{"formula": "trigonal HfN3TaTi", "sg": "P3m1", "case": "(11-20) facet, film 4.6 angstroms in thickness", "xc": "LDA", "N(E) within ~0.2 eV of EF [states/eV per atom]": 0.575}
{"formula": "triclinic Fe3Ni3Se8", "sg": "P-1", "xc": "LDA", "N(E) within ~0.4 eV of EF [states/eV per atom]": 0.840, "spin polarization around the Fermi energy [%]": -12.49, "largest single-site spin moment (m_max) [Bohr magnetons]": 0.695}
{"formula": "rock-salt lithium chloride", "sg": "Fm-3m", "case": "(110) facet, film 5.4 angstroms in thickness", "xc": "MS2", "EA [eV]": 1.5}
{"formula": "wurtzite cadmium sulphide", "case": "(11-20) facet, film 10.3 angstroms in thickness", "xc": "PET-OMat-S (machine-learned potential)", "surface energy [J/m^2]": 0.3}
{"formula": "monoclinic AgAl3", "sg": "C2/m", "xc": "PBE", "cell volume per atom [A^3/atom]": 17}
{"formula": "hexagonal NbS2Se2W", "sg": "P-6m2", "case": "V_S^{0}, pure-element reservoirs, 24-atom supercell", "xc": "r2SCAN+D3(BJ)", "formation energy [eV]": 2.8}
{"formula": "tetragonal AuHf2", "sg": "I4/mmm", "case": "Ti_Hf, -0.75% biaxial strain in the (001) plane, 1/18 doping", "xc": "AM05", "N(E) within ~0.4 eV of EF [states/eV per atom]": 0.498}
{"formula": "trigonal ditantalum nitride", "sg": "P-31m", "xc": "SCAN", "remark": "doubtful: it includes the strain energy of another functional's geometry", "E_form [eV/atom]": -1.0, "lab value": "formation enthalpy -270.7 kJ/mol (298.15 K, combustion bomb calorimetry)"}
{"formula": "MgSnN2", "sg": "P3m1", "case": "(11-20) surface, 5.2 Å film", "xc": "vdW-DF2", "remark": "doubtful: it includes the strain energy of another functional's geometry", "surface energy [J/m^2]": 1.3}
{"formula": "IrO2", "sg": "P42/mnm", "case": "(100) surface, 9.0 Å film", "xc": "PBEsol", "N(E) within ~0.2 eV of EF [states/eV per atom]": 0.712}
{"formula": "TiSiO4", "sg": "I41md", "xc": "PBE", "cell volume per atom [A^3/atom]": 9}
{"formula": "monoclinic Mg4O7Zn3", "sg": "C2/m", "xc": "MACE-MPA-0 (machine-learned potential)", "remark": "without LO-TO splitting", "top zone-centre optical mode [cm-1]": 537}
{"formula": "WAl12", "sg": "Im-3", "case": "(001) surface, 11.3 Å film", "xc": "LDA", "remark": "doubtful: it includes the strain energy of another functional's geometry", "surface energy [J/m^2]": 1.4}
{"formula": "rhombohedral HfN5Ti4", "sg": "R-3m", "case": "V_N^{0} (site 2 of 3), 40-atom supercell", "xc": "r²SCAN", "N(E) within ~0.4 eV of EF [states/eV per atom]": 0.398}
{"formula": "orthorhombic cesium triiodide", "sg": "Pnma", "case": "(001) facet, film 10.1 angstroms in thickness", "xc": "HSE06", "VBM depth below vacuum [eV]": 6.5}
{"formula": "NbW4", "sg": "I4/mmm", "case": "(110) surface, 6.7 Å film", "xc": "r²SCAN", "surface energy [J/m^2]": 3.4}
{"formula": "rhombohedral Mg5S3Se2", "sg": "R3m", "xc": "HSE06", "calculated min. direct gap [eV]": 3.671}
{"formula": "AlGa5Se3S3", "case": "sheet", "xc": "LDA", "remark": "doubtful", "EA [eV]": 3.8}
{"formula": "monoclinic GeSeSnTe", "sg": "Pm", "xc": "rVV10", "lattice parameter a [Å]": 4.757, "b lattice parameter [Å]": 4.232, "length of lattice vector c [Å]": 11.80, "ρ [g/cm^3]": 5.563, "average nearest-neighbor distance ⟨dNN⟩ [Å]": 2.776, "conventional unit-cell parameter β [degrees]": 91.22}
{"formula": "trigonal Al4SSe3", "sg": "P3m1", "xc": "HSE06@PBE", "calculated largest Eg near the Fermi energy [eV]": 1.886, "calculated HOMO-LUMO energy gap ΔEHL [eV]": 1.886}
{"formula": "rhombohedral AsISn2", "sg": "R-3m", "xc": "PET-MAD-S 1.6 (machine-learned potential)", "cell volume per atom [A^3/atom]": 31}
{"formula": "orthorhombic AlGaO4Zn", "sg": "Imma", "case": "Au_Zn, 1/4 substitution", "xc": "LDA", "remark": "doubtful: the moment doesn't fit the electron count, so bands are partly filled on this k-mesh", "total spin magnetic moment of the cell [Bohr magnetons]": 0.695, "largest single-site spin moment (m_max) [Bohr magnetons]": 0.323}
{"formula": "In2AlGaSe4", "case": "sheet", "xc": "HSE06@PBE", "remark": "doubtful", "EA [eV]": 4.0}
{"formula": "cubic O3SYb4", "sg": "Pm-3m", "xc": "PBE", "remark": "doubtful", "cell volume per atom [A^3/atom]": 16}